## Al$_{3}$InSbAs$_{3}$ [P3m1, trigonal]
GGA-PBEsol results
volume: 25.7 A^3/atom

## MgCdSeTe [R3m], +2% biaxial strain in the (10-10) plane
HSE results
volume: 31.5 A^3/atom

## VNb7 [P4/mmm]
GFN1-xTB (tight binding) results
volume: 17.6 A^3/atom

## ordered Si$_{0.375}$Ge$_{0.625}$ [R3m, rhombohedral], (0001)-plane biaxial strain: -1.5%
r²SCAN results
volume: 21.2 A^3/atom

## IrSc$_{2}$Mg [P4/mmm, tetragonal], (110)-plane biaxial strain: -0.5%
OFR2 results
volume: 20.0 A^3/atom

## Ir3Cu5 [P4mm]
GGA-PBEsol results
volume: 12.6 A^3/atom

## hexagonal SnTi$_{3}$, (0001)-plane biaxial strain: -2%
GGA-PBEsol results
volume: 16.9 A^3/atom

## Hf2Fe3Ni4 [C2/m]
PET-OMat-S (machine-learned potential) results
volume: 12.8 A^3/atom

## R-Nb$_{2}$O$_{5}$ [C2/m, monoclinic], (010)-plane biaxial strain: +1%
HSE results
volume: 14.0 A^3/atom
measured: unstrained Nb2O5 (C2/m): volume 14.64 Å³/atom (diffraction)

## Pt$_{9}$Ti$_{2}$Mg [P4/mmm, tetragonal]
HSE results
volume: 14.9 A^3/atom

## Ir2Ni [Cmcm]
MACE-MPA-0 (machine-learned potential) results
volume: 13.5 A^3/atom

## C$_{16}$H$_{22}$Br$_{6}$F$_{2}$N$_{2}$Si [P$\bar{1}$, triclinic]
LDA results
volume: 10.9 A^3/atom